Calculated properties

Formula & Symmetry & System & Method & Remark & Result & observed \\
\hline
CrSb3(PO4)6 & R3, #146 & - & Boltzmann equation in r²SCAN+U & without scattering by spins & maximum-to-minimum directional phonon thermal conductivity ratio at room temperature from r²SCAN+U 1.08; lattice thermal conductivity along the least conductive direction at room temperature (r2SCAN+U) 1.60 W m-1 K-1; average lattice thermal conductivity at room temperature from the Boltzmann transport equation with r2SCAN+U 1.65 W m-1 K-1 & - \\
HgZnO2 & R-3m & - & DFT-r2SCAN & - & total magnetic moment per atom 0.00 Bohr magnetons per atom & - \\
Pt2AuZn4 & Cmmm, #65 & - & DFT-r2SCAN & - & G 41 GPa; Young's modulus E 114 GPa & - \\
SbSiTe3 & R-3, #148 & - & Boltzmann equation in r²SCAN+rVV10 & - & fraction of the phonon thermal conductivity carried by interband tunneling at room temperature (r2SCAN BTE) 5.26 %; ratio of maximum to minimum directional lattice thermal conductivity at room temperature from the Boltzmann transport equation with the r2SCAN functional 3.55; lowest directional κ_L at room temperature (r2SCAN, phonon BTE) 0.74 W m-1 K-1; average phonon linewidth-to-frequency ratio at room temperature from the Boltzmann transport equation with r2SCAN 1.62 %; κ_l,avg (300 K, phonon BTE, r2SCAN) 2.00 W m-1 K-1 & thermal conductivity 1 W/(m K) (polycrystal, 310 K, less the electrons' part) \\
Sr4V3O10 & I4/mmm, #139 & - & r²SCAN, for the best-conducting or the mean polarisation & - & lowest plasmon energy for the electric field along the most conductive direction or averaged over directions 1.32 eV & - \\
Sc3TaN4 & R-3m, #166 & - & DFT-r2SCAN & - & E_f -1.96 eV/atom & - \\
CaNb2O4 & Pbcm, #57 & - & DD-RSH-CAM with spin-orbit coupling & - & theoretical E_g 2.27 eV & - \\
Sr2F5 & R3m & (11-20) surface & DFT-r2SCAN & - & E_surf 0.56 J/m2 & - \\
CuHgSI & Pna21, #33 & - & DFT-HSE06 & - & theoretical E_g 1.79 eV & - \\
LaZrSbO6 & P312 & - & DFT-r2SCAN & - & cell volume per atom 14.5 Å3/atom & - \\
cubic pyrochlore Y2Ge2O7 & - & - & DFT-HSE06 & - & theoretical direct gap E_g^dir 5.39 eV; theoretical SOC-corrected band gap 5.28 eV; D_calc 5.97 g cm⁻³; energy relative to the most stable decomposition products 11 meV per atom & - \\
wurtzite ZnS & P63mc, #186 & - & HSEsol, of the electrons alone, at long wavelengths & - & optical anisotropy Δn 0.021; refractive index 2.282 & ZnS (cubic, F-43m): refractive index 2.4 (at 632 nm, 298 K); ZnS (wurtzite, P63mc): size of the birefringence 0.004 (single crystal, at 1400 nm) \\
La2In3Ge3 & Cm, #8 & nonmagnetic calculation & DFT-r2SCAN & - & D_calc 6.76 g cm⁻³; cohesive energy E_c 3.84 eV/atom; density of states at the Fermi energy 0.383 per eV per atom & - \\
K2Nb3Br9 & C2/m & - & DFT-r2SCAN & - & average electron effective mass 18.45 m₀ & - \\
Heusler Fe2CrAl & - & - & DFT-r2SCAN & - & E_f 0.01 eV/atom & - \\
LaBiO3 & R3c, #161 & - & DFT-r2SCAN & - & hydrostatic piezoelectric strain constant 21.7 pC/N; minimum principal converse piezoelectric coefficient d with the field along the polar axis -4.5 pC/N; maximum shear-mode piezoelectric charge coefficient 157.1 pC/N; maximum thickness-shear electromechanical coupling coefficient k² 53.8 % & - \\